Calculated properties

Crystal  Space group  System  lab value  Method  Remark  Result
NNb  Fm3̄m, cubic  -  C44 117 GPa (295 K, neutron scattering)  LDA  -  single-crystal elastic constant C33 783 GPa; single-crystal elastic constant C44 82.5 GPa; single-crystal elastic constant C66 82.5 GPa
InKO₆Te₂  Pnma, orthorhombic  -  volume 16.01 Å³/atom (298 K, diffraction)  r2SCAN+D4  -  cell volume per atom 16 A^3/atom
sphene (CaO₅SiTi)  C2/c, monoclinic  -  -  SCAN  -  shear modulus (isotropic average) 74.3 GPa; effective isotropic Young modulus Y 188 GPa; aggregate Poisson's ratio 0.267; single-crystal elastic constant C11 202 GPa; single-crystal elastic constant C12 82.4 GPa; single-crystal elastic constant C13 60.8 GPa
Co₂Na₇O₆  C2/c, monoclinic  -  -  optB86b-vdW  -  cell parameter a 14.717 Å; b 5.723 Å; unit-cell parameter c 10.513 Å; interaxial angle β 105.55 °
GdH₂NO₅  P2₁, monoclinic  -  -  r2SCAN0  -  calculated Eg (direct) 6.95 eV
monoclinic GaTe  -  -  electronic permittivity 6.2  B3LYP  it relaxed far from the starting structure  clamped-ion dielectric permittivity ε(∞) 4.97
rock-salt CoO  Fm-3m  on the r2SCAN+D3 structure  electronic permittivity 5.3 (experimental column of Table I)  HSE06  D3 may have made this false; on the structure from r²SCAN+D3  clamped-ion dielectric permittivity ε(∞) 4.92
Na₆OS₈Si₃  P2₁/c, monoclinic  -  -  r²SCAN  -  cell volume per atom 22 A^3/atom
stibnite S₃Sb₂  Pnma, orthorhombic  -  -  r2SCAN+D4  -  single-crystal elastic constant C33 42.0 GPa; single-crystal elastic constant C44 31.0 GPa; single-crystal elastic constant C66 8.3 GPa
sillenite Bi₁₂O₂₀Ti  -  at the r²SCAN equilibrium geometry  band gap 3.1 eV (sillenite, single crystal)  G0W0 and the Bethe-Salpeter equation, for the lowest exciton, which may be dark or indirect  estimated for the indirect exciton, with the direct one at 3.82 eV  calculated opt. band gap 3.41 eV
Ga₃Nb₅  I4/mcm, tetragonal  -  a = 10.301, c = 5.06 Å (diffraction)  HSE06  -  cell parameter a 10.298 Å; unit-cell parameter c 5.043 Å
CdTe  -  -  highest zone-centre phonon 141 cm⁻¹ (Raman scattering)  HSE06+D3  without LO-TO splitting  ω_max(Γ) 150 1/cm
Li2SO4·H2O  P21  -  volume 10.33 Å³/atom (diffraction)  HSE06+D3  -  cell volume per atom 10 A^3/atom
AgZr₂  I4/mmm, tetragonal  -  a = 3.246, c = 12.004 Å (MoSi2 type)  PBEsol  -  cell parameter a 3.211 Å; unit-cell parameter c 11.966 Å
Li₂MoO₄  R3̄, rhombohedral  -  -  HSE06  -  calculated Eg (direct) 6.17 eV
Co₃Nb  P6₃mc, hexagonal  -  Co3Nb (C15, Fd-3m): saturation moment per atom 0.128 μB  vdW-DF-cx  -  magnetic moment per atom 0.5 μ_B/atom